Computed values

Formula  Symmetry  Functional  Result  measured
IrEuGe<sub>3</sub>  I4mm, #107  B3LYP  magnetic moment 1.39 μ_B/atom  saturation moment per atom = 1.4 μB (single crystal, in a saturating field, high-field magnetization)
wurtzite ZnO  -  SCAN  polycrystalline shear modulus G 46.9 GPa; aggregate Young's modulus 128 GPa; Poisson coefficient ν in the isotropic approximation 0.363; elastic stiffness c11 222 GPa; elastic stiffness c12 128 GPa; elastic stiffness c13 114 GPa  shear modulus = 46.8 GPa (zincite, 298 K, isotropic average), Young's modulus = 123 GPa, Poisson's ratio = 0.357 (zincite, polycrystal, 298 K, 99% dense, ultrasonic interferometry), C11 = 206 GPa (wurtzite, 298 K), C12 = 121.1 GPa (single crystal), C13 = 105 GPa (wurtzite)
Lu  P6<sub>3</sub>/mmc, #194  vdW-DF-cx  magnetic moment 0.00 μ_B/atom  -
GdFe<sub>3</sub>B<sub>4</sub>O<sub>12</sub>  R32, #155  r2SCAN meta-GGA  polycrystalline shear modulus G 56.9 GPa; aggregate Young's modulus 155 GPa; Poisson coefficient ν in the isotropic approximation 0.357; elastic stiffness c11 332 GPa; elastic stiffness c12 189 GPa; elastic stiffness c13 110 GPa  -
B2 AlIr  Pm-3m, #221  vdW-DF-cx  formation energy per atom -0.93 eV/atom  formation enthalpy = -185 kJ/mol (give or take 0.018, by direct synthesis calorimetry)
tetragonal Ni<sub>3</sub>P  -  r2SCAN meta-GGA  lattice parameter a 8.867 Å; unit-cell edge length c 4.328 Å  a = 8.954, c = 4.386 Å (tI32)
D8₈ Mn<sub>5</sub>Si<sub>3</sub>  -  r²SCAN+D3  magnetic moment 1.73 μ_B/atom  -
Zr<sub>2</sub>La<sub>2</sub>O<sub>7</sub> pyrochlore  -  HSE06 hybrid DFT  bulk modulus B<sub>0</sub> 172 GPa  bulk modulus = 168 GPa (powder, synchrotron XRD in a diamond anvil cell)